In₄NP₂As [Pm, monoclinic], -3% (100) biaxial strain by r²SCAN → strain energy Es 21.96 meV atom⁻¹, average in-plane normal stress (+ tensile, − compressive) -5.069 GPa
NaSbO3 [Cmcm], +1% uniaxial strain along [010] by optB88-vdW (remark: doubtful) → hole effective mass mh* harmonically averaged over directions 1.638 m0
Pb₃Ca [Pm3̄m, cubic], -3% (001) biaxial strain by r²SCAN (remark: doubtful) → density of states within about 0.2 eV of the Fermi energy 0.432 states/eV per atom, average Fermi velocity 5.747 10⁵ m/s
hexagonal uranium disilicide, +1% (101̄0) biaxial strain by MS-B86bl → average volume per atom 17.6 Å³ per atom [experiment: unstrained USi2 (P6/mmm): volume = 20.08 Å³/atom (diffraction)]